RhO [P42/mmc]
functional: r²SCAN
volume: 11.3 Å³ per atom

Cr2 Mn1 O8 Sb1 [Cmmm]
functional: r2SCAN+U
volume: 10.1 Å³ per atom

Ru3 S8 [R-3]
functional: r²SCAN
volume: 16.6 Å³ per atom

BiHgN [C2/m]
functional: r2SCAN+rVV10
volume: 31.0 Å³ per atom

As1 La1 N1 Zn2 [Cmcm]
functional: r²SCAN
volume: 17.1 Å³ per atom

Cl6 Fr2 K1 Mo1 [Fm-3m]
functional: r2SCAN+U+rVV10
volume: 31.5 Å³ per atom

Fe1 In1 Mn7 Nb3 [P3m1]
functional: r²SCAN
volume: 14.4 Å³ per atom

Hf6 N1 O1 [P-31c]
functional: r²SCAN
volume: 17.2 Å³ per atom

KFeF4 (potassium tetrafluoroferrate(III)) [Pnma]
functional: r2SCAN+U
volume: 15.1 Å³ per atom
measured: KFeF4 (Pmn21): volume 15.11 Å³/atom (diffraction)

Ag2 Ba1 F6 [C2/c]
functional: r²SCAN
volume: 18.4 Å³ per atom

C13H11CoNO6 [P-1]
functional: r2SCAN+rVV10
volume: 9.3 Å³ per atom

Cl2 Lu2 Sn1 [P-3m1]
functional: r2SCAN+rVV10
volume: 26.6 Å³ per atom